DFT (r2SCAN) run on YC2 (yttrium dicarbide) (C2/m) finished: density of states within about 0.4 eV of the Fermi energy = 0.111 states/eV per atom
SCAN+rVV10 run on Rb2TeCl2Br4 (I4/m) finished: harmonic mean of the directional hole effective masses = 1.398 m_0
DFT-LDA run on cubic cerium(IV) oxide(111) slab, 15.6-Å-thick slab finished: calculated Eg = 2.0 eV [experimental value: bulk CeO2 (Fm-3m): band gap = 3.2 eV (approximate value)]
SevenNet-0 (machine-learned potential) run on Pb5S2SeTe2(010) slab (Imm2), 12.4-Å-thick slab finished: E_surf = 0.1 J/m2
DFT (r2SCAN) run on PtInF6 (P-1), neutral F vacancy defect (Vac(F)) (site 1 of 3), 32-atom host supercell (remark: doubtful: the average over energy may be far from the value at the Fermi level itself, and can even change the other way) finished: density of states within about 0.4 eV of the Fermi energy = 0.234 states/eV per atom
r²SCAN+rVV10 run on Sr2MgIn3Al4 (P-4m2), Sn dopant on an Al site (Sn(Al)) (site 1 of 3), site fraction 1/16 finished: density of states within about 0.4 eV of the Fermi energy = 0.250 states/eV per atom
r²SCAN+SOC run on Ba4PtP (C2/c), (001) surface, 12.7 Å film finished: E_vac − EF = 2.3 eV
r²SCAN+SOC run on Ti3Nb2Ru5(101) slab (P4/mmm), 6.0-Å-thick slab finished: density of states within about 0.2 eV of the Fermi energy = 0.936 states/eV per atom
hybrid DFT (HSE06) run on Sc2MoAl3 (R-3m), Nb dopant on a Sc site (Nb(Sc)), site fraction 1/16 finished: density of states within about 0.4 eV of the Fermi energy = 0.511 states/eV per atom
DFT (r2SCAN) run on Zr2O (P-3m1), (11-20) surface, 6.5 Å film finished: density of states within about 0.2 eV of the Fermi energy = 0.708 states/eV per atom
DFT-LDA run on Sc2CS (P6_3/mmc), Sb dopant on a S site (Sb(S)), site fraction 1/8 (remark: doubtful: it includes the strain energy of another functional's geometry) finished: substitution energy = 4.4 eV
SevenNet-0 (machine-learned potential) run on SrBiO2Br (P21/m) finished: volume = 24 Å³ per atom [experimental value: SrBiO2Br (Cmcm): volume = 20.88 Å³/atom (diffraction)]
DFT (r2SCAN) run on Sc2IrAl(110) slab (P4/mmm), 4.7-Å-thick slab finished: calculated Eg = 0.0 eV
DFT (PBEsol) run on Hf4Bi2SbP (P-3m1), Zr dopant on a Hf site (Zr(Hf)) (3-fold site), 6.25% Zr doping finished: density of states within about 0.4 eV of the Fermi energy = 0.308 states/eV per atom
DFT (PBEsol) run on Sr3Pd4Bi2Sb2 (P-3m1), Pb dopant on a Bi site (Pb(Bi)), site fraction 1/8 finished: substitution energy = 0.1 eV
optPBE-vdW run on MgHfBi, (100) film, about 11 Å thick ({110} on the underlying tetragonal axes) finished: density of states within about 0.2 eV of the Fermi energy = 0.477 states/eV per atom
DFT (PBEsol) run on Au5Cu3 (P4/mmm), (110) surface, 10.0 Å film finished: E_vac − EF = 5.0 eV
hybrid DFT (HSE06) run on VMo(111) slab (Fd-3m), 10.5-Å-thick slab finished: E_vac − EF = 3.8 eV
optB86b-vdW run on TiTaNi2Si2 (Amm2), neutral Ti vacancy defect (Vac(Ti)), 24-atom cell, μi = μi(pure element) (remark: doubtful: it includes the strain energy of another functional's geometry) finished: E_form = 2.8 eV
hybrid DFT (HSE06) run on MgMnCr4Se8 (F-43m) finished: calculated widest band gap in the vicinity of the Fermi level = 1.257 eV, calculated energy of the lowest unoccupied state relative to the highest occupied state = 1.257 eV, largest local magnetic moment (spin contribution) = 4.449 μ_B
BEEF-vdW run on Sb5Se5S2(100) slab (C2/m), 6.6-Å-thick slab finished: E_vac − EF = 5.2 eV
DFT-LDA run on Co2Al5 (P6_3/mmc), Ti dopant on an Al site (Ti(Al)) (next to 6 Al and 6 Co), site fraction 1/20 finished: density of states within about 0.4 eV of the Fermi energy = 0.316 states/eV per atom
DFT-LDA run on TaPd2Cu(110) slab (P4/mmm), 6.0-Å-thick slab (remark: doubtful: it includes the strain energy of another functional's geometry) finished: E_surf = 2.3 J/m2
hybrid DFT (HSE06) run on Rb2LiCrI6 (P-3m1), (10-10) surface, 20.5 Å film finished: largest local magnetic moment (spin contribution) = 3.285 μ_B
r²SCAN+D3(BJ) run on WTe2 (Pnma) finished: density of states within about 0.4 eV of the Fermi energy = 0.224 states/eV per atom
hybrid DFT (HSE06) run on Sr2YTaO6 (strontium yttrium tantalate) (P2_1/c), (010) face, 11.7-Å-thick slab finished: ionization potential (IP) = 6.5 eV
PBEsol+DMFT run on Mn2IrRhCo2Al2 (P-4m2) finished: largest long-lived d-shell local moment in the paramagnetic state = 3.545 μ_B, instantaneous d-shell moment (maximum over sites) = 3.715 μ_B
HISS run on L21 TiRu2Si(110) slab, 14.7-Å-thick slab (remark: doubtful: it includes the strain energy of another functional's geometry) finished: E_surf = 3.2 J/m2
HISS run on HfZr2TiS8 (Pm) finished: calculated Eg = 1.8 eV
evGW@r²SCAN run on Ca2MgS3 (P-3m1) finished: calculated widest band gap in the vicinity of the Fermi level = 4.913 eV, calculated energy of the lowest unoccupied state relative to the highest occupied state = 4.913 eV
TM run on ZrAu2Al (Fm-3m), Ti dopant on a Zr site (Ti(Zr)), site fraction 1/8 finished: density of states within about 0.4 eV of the Fermi energy = 0.403 states/eV per atom
r²SCAN+SOC run on SrPdP (P213), (001) surface, 6.4 Å film (remark: doubtful: it includes the strain energy of another functional's geometry) finished: E_surf = 1.0 J/m2